DFT results

formula & space group & case & experiment & theory & result \\
\hline
orthorhombic ordered Zr$_{0.375}$Ti$_{0.625}$Si & Pmm2, no. 25 & external pressure of 6 GPa & - & r²SCAN & V/N 15.3 A^3/atom \\
triclinic Sn$_{3}$Ge$_{3}$Si$_{6}$N$_{16}$ & P1, no. 1 & -2.25% (010) biaxial strain & - & r²SCAN & m$_{e}$* 0.36 m_e \\
orthorhombic ordered PtGe$_{0.5}$Si$_{0.5}$ & Pmn2$_{1}$, no. 31 & +1.5% (010) biaxial strain & - & GGA-PBE & V/N 16.3 A^3/atom \\
MoV3Se8 & C2/m & - & - & HSEsol & largest local magnetic moment (spin contribution) 1.806 Bohr magnetons \\
orthorhombic YReFe$_{2}$Si$_{2}$ & Cmmm, no. 65 & - & - & GGA-PBE & near-Fermi-level density of states (DOS, window half-width ≈ 0.2 eV) 0.862 states/eV per atom; spin polarization P close to the Fermi level -28.36 %; largest local magnetic moment (spin contribution) 1.548 Bohr magnetons \\
rhombohedral ordered Sc$_{0.5}$Al$_{0.5}$N & R-3m, no. 166 & - & - & GGA-PBEsol & softest optical mode frequency at q = 0 (negative if unstable) 217.3 1/cm; mean electronic dielectric constant ε$_{∞}$ 8.112 \\
cubic YGa$_{3}$ & Pm-3m, no. 221 & - & - & GGA-PBEsol & V/N 18.6 A^3/atom \\
rock-salt PbTe & Fm-3m & -2% uniaxial strain along [001] & unstrained PbTe (Fm-3m): volume 33.36 Å³/atom (120 K, diffraction) & GGA-PBE & V/N 34.8 A^3/atom \\
monoclinic ordered CoGe$_{1.75}$Si$_{0.25}$ & C2, no. 5 & -1.5% [100] uniaxial strain & - & PET-OMat-S (machine-learned potential) & E(ε) − E(0) 1.687 meV/atom; stress along the uniaxial loading direction (positive for tension) -2.511 GPa \\
rhombohedral KBe$_{2}$BO$_{3}$F$_{2}$ & R32, no. 155 & relaxed from C2 & optical gap 9.7 eV (7 K, lowest) & GGA-PBEsol & theoretical energy gap 6.16 eV \\
zinc-blende BP & F-43m & -4.5% biaxial strain in the (111) plane, other dimensions held & - & r²SCAN & E(ε) − E(0) 78.95 meV/atom; mean biaxial stress (tension positive) -25.92 GPa \\
trigonal Nb$_{2}$C & P-3m1, no. 164 & - & - & GGA-PBEsol & softest optical mode frequency at q = 0 (negative if unstable) 156.2 1/cm \\